We ran PBE0 on UB4 [P4/mbm] and found that its local spin moment on U is 1.95 Bohr magnetons.
We ran r2SCAN+rVV10 on C15 ZrCo2 and found that its volume per atom is 13.8 Å^3/atom. Measurements on it find a volume of 13.89 Å³/atom (diffraction).